crystal & symmetry & case & functional & remark & result & lab value \\
\hline
HfS$_3$ & P2$_1$/m & uniaxial strain ∥ [100]: -1.5% & rev-vdW-DF2 & - & direction-averaged hole mass m$_h$ (harmonic mean) 0.682 m₀; strain energy 1.832 meV atom⁻¹; uniaxial stress (tension positive) -1.849 GPa & - \\
NiAs-type BaO & P63/mmc & -3% biaxial strain in the (10-10) plane & r2SCAN & doubtful: two programs disagree under PBEsol & direction-averaged hole mass m$_h$ (harmonic mean) 0.951 m₀ & - \\
ordered Sr$_2$Zn$_{0.5}$Cd$_{0.5}$Sn$_2$OS$_6$ & P$\bar{4}$ & keeping the Sr$_4$ZnCdGe$_4$O$_2$S$_{12}$ lattice & r2SCAN & doubtful & direction-averaged hole mass m$_h$ (harmonic mean) 0.631 m₀ & - \\
C$_3$Se$_8$ & P$\bar{1}$ & under 1 GPa & rVV10 & - & direction-averaged hole mass m$_h$ (harmonic mean) 0.905 m₀ & - \\
CdIn$_2$S$_4$ & R$\bar{3}$m & - & vdW-DF-C09 & - & direction-averaged hole mass m$_h$ (harmonic mean) 0.898 m₀ & CdIn2S4 (Fd-3m): hole mass 0.3 m_e \\
ordered Hg$_{0.2}$Mg$_{0.8}$Se$_{0.4}$Te$_{0.6}$ & R3m & uniaxial strain ∥ [11$\bar{2}$0]: -0.8% & r2SCAN & - & direction-averaged hole mass m$_h$ (harmonic mean) 0.296 m₀; strain energy 0.269 meV atom⁻¹; uniaxial stress (tension positive) -0.343 GPa & - \\
NiPS$_3$ & C2/m & uniaxial strain ∥ [100]: +1% & r2SCAN+rVV10 & - & direction-averaged hole mass m$_h$ (harmonic mean) 0.986 m₀; largest single-site spin moment (m$_{max}$) 1.361 μB; strain energy 0.755 meV atom⁻¹; uniaxial stress (tension positive) 1.415 GPa & unstrained NiPS3 (C2/m): ordered moment 1.05 μB (for Ni, by neutron diffraction) \\
Rb$_2$Na$_2$AuBr$_2$Cl & P2/m & - & vdW-DF3-opt2 & doubtful & direction-averaged hole mass m$_h$ (harmonic mean) 1.004 m₀ & - \\